compound & space group & system & measured & functional & remark & result \\
\hline
Nb$_{2}$CrMn & P4/mmm & neutral Mn-site vacancy ($\mathrm{V_{Mn}}$), 32-atom cell, from the pure elements & - & vdW-DF-cx & doubtful: it includes the strain energy of another functional's geometry & E$_{f}$ 2.5 eV \\
Zr$_{4}$SnS$_{8}$ & R$\bar{3}$m & neutral native S interstitial ($\mathrm{S_{i}}$), 26-atom cell, from the pure elements & - & r2SCAN+SOC & doubtful: it includes the strain energy of another functional's geometry & E$_{f}$ 1.0 eV \\
Sc$_{3}$ZnAl$_{2}$ & P4/mmm & (110) surface, 7.0 Å film & - & r2SCAN+rVV10 & doubtful: the cells may differ in a second way, such as a distortion that only some of them made, so their differences needn't come from the stated change & E$_{surf}$ 1.6 J m-2 \\
MnNiSn & P6$_{3}$/mmc & - & - & TM & doubtful: it includes the strain energy of another functional's geometry & formation energy per atom -0.2 eV atom⁻¹ \\
HfGeO$_{4}$ & I4$_{1}$/amd & - & HfGeO4 (I41/a): volume 10.34 Å³/atom (diffraction) & MACE-MPA-0 (machine-learned potential) & - & mean atomic volume 12 Å³ per atom \\
rock-salt TaC & Fm-3m & - & - & mBEEF & - & density of electronic states g(E) within roughly 0.4 eV on either side of the Fermi level 0.299 states/eV per atom \\
NaPSe$_{3}$ & C2/m & (010) surface, 15.3 Å film & - & GAM & - & theoretical lowest direct band-gap energy E$_{dir}$ 1.466 eV \\
SrLuCuSe$_{3}$ & Cmcm & Lu-site Zr ($\mathrm{Zr_{Lu}}$), 1 in 6 & - & HSE06 & - & lattice parameter a 4.051 angstrom; lattice constant b 13.55 angstrom; cell parameter along the c axis 10.44 angstrom; average of the 6 shortest interatomic distances from the doping site 2.786 angstrom; atomic volume change ΔΩ/Ω$_{0}$ -0.558 % \\
chalcopyrite AgInS$_{2}$ & I$\bar{4}$2d & Ag-site Ta ($\mathrm{Ta_{Ag}}$), 1 in 10 & - & r2SCAN & - & ΔE$_{sub}$ 2.3 eV \\
Hf2ZrS3Se3 & P31m & - & - & optB86b-vdW & - & hole effective mass m$_{h}$* harmonically averaged over directions 0.293 m_e \\
Ca2CdI6 & P-31m & - & - & M08-SO & - & theoretical largest energy gap near the Fermi level 5.469 eV; theoretical gap between the highest occupied and lowest unoccupied levels 5.469 eV \\
Pb2CN2Br2 & C2/m & - & - & PET-OMAD-S (machine-learned potential) & - & bulk modulus B 33 GPa \\
YBiS & P4/nmm & - & - & r2SCAN & - & lattice parameter a 4.200 angstrom; cell parameter along the c axis 8.704 angstrom; theoretical density 7.138 g/cc; average distance from each atom to its closest neighbor 2.791 angstrom; average distance from Bi to its 4 nearest neighbors 2.970 angstrom \\
Hf$_{3}$Zr$_{3}$PdSb$_{2}$ & P31m & neutral Pd antisite on the Zr site ($\mathrm{Pd_{Zr}}$), 27-atom cell, from the pure elements & - & r2SCAN & - & E$_{f}$ 1.5 eV \\
Mg$_{4}$Zn$_{3}$O$_{7}$ & R3 & Zn-site Al ($\mathrm{Al_{Zn}}$), 1 in 6 & - & HSE06 & - & theoretical largest energy gap near the Fermi level 4.012 eV; theoretical gap between the highest occupied and lowest unoccupied levels 0.000 eV \\
SrCa$_{4}$Mg & - & film with its surfaces parallel to the (110) planes, about 8 Å thick (on the ordered crystal's own axes) & - & PBEsol & - & workfunction 2.8 eV \\
V$_{8}$Co & I4/mmm & neutral Co antisite on the vanadium site ($\mathrm{Co_{V}}$) (next to 1 Co and 13 V), 27-atom cell, Co-rich & - & SevenNet-0 (machine-learned potential) & - & E$_{f}$ -0.5 eV \\
TaWMo$_{2}$ & Immm & (010) surface, 6.7 Å film & - & PBEsol & - & density of electronic states g(E) within roughly 0.2 eV on either side of the Fermi level 1.018 states/eV per atom \\
HfTiPt$_{2}$Se$_{8}$ & - & Pt-site Nb ($\mathrm{Nb_{Pt}}$) (site 1 of 2) in a sheet, 1 in 4 & - & AM05 & - & electron affinity χ 4.9 eV \\
W$_{3}$GeSi$_{5}$ & I4mm & (110) surface, 6.8 Å film & - & r2SCAN & - & density of electronic states g(E) within roughly 0.2 eV on either side of the Fermi level 0.604 states/eV per atom \\
K$_{4}$MgCdSn$_{2}$ & P$\bar{6}$m2 & (11$\bar{2}$0) surface, 10.4 Å film & - & HSE12s & - & ionization potential 3.0 eV \\
Cd$_{4}$Zn$_{4}$S$_{3}$Se$_{5}$ & P3m1 & Se-site Te ($\mathrm{Te_{Se}}$) (site 2 of 5), 1 in 15 & - & HSE06 & - & theoretical largest energy gap near the Fermi level 1.510 eV; theoretical gap between the highest occupied and lowest unoccupied levels 1.510 eV \\
Hf$_{2}$CrN$_{3}$ & P$\bar{3}$m1 & Cr-site Fe ($\mathrm{Fe_{Cr}}$), 1 in 8 & - & MACE-MPA-0 (machine-learned potential) & - & ΔE$_{sub}$ 0.6 eV \\
Sn$_{6}$SiO$_{8}$ & F$\bar{4}$3m & Si-site Fe ($\mathrm{Fe_{Si}}$), 1 in 4 & - & PBEsol & - & ΔE$_{sub}$ 5.2 eV \\
BaO & P6$_{3}$/mmc & (10$\bar{1}$0) surface, 7.8 Å film & BaO (Fm-3m): electron affinity 1.3 eV & r2SCAN+D3(BJ)-ATM & - & electron affinity χ 0.8 eV \\
LiLa2AuO2Se2 & P-4m2 & - & - & MACE-MPA-0 (machine-learned potential) & - & mean atomic volume 19 Å³ per atom \\
La$_{3}$FeAu & C2/m & (010) surface, 5.7 Å film & - & HISS & - & theoretical VBM–CBM gap 0.0 eV \\
RuNbO$_{4}$ & P$\bar{4}$2$_{1}$m & (100) surface, 9.6 Å film & - & SevenNet-0 (machine-learned potential) & - & E$_{surf}$ 0.9 J m-2 \\
BaSrCdHg3 & R3m & - & - & PBEsol & - & mean atomic volume 28 Å³ per atom \\
zincblende BN & - & B-site Co ($\mathrm{Co_{B}}$), 12.5% Co & - & LDA & - & total spin moment per cell 0.000 Bohr magnetons; highest spin moment of any atom 0.000 Bohr magnetons \\
MgSc$_{3}$Au$_{2}$ & Pmc2$_{1}$ & - & - & PBEsol & - & density of electronic states g(E) within roughly 0.4 eV on either side of the Fermi level 0.717 states/eV per atom \\
MgHfAs2 & R3m & (11-20) surface, 5.7 Å film & - & BEEF-vdW & doubtful: it includes the strain energy of another functional's geometry & E$_{surf}$ 1.1 J m-2 \\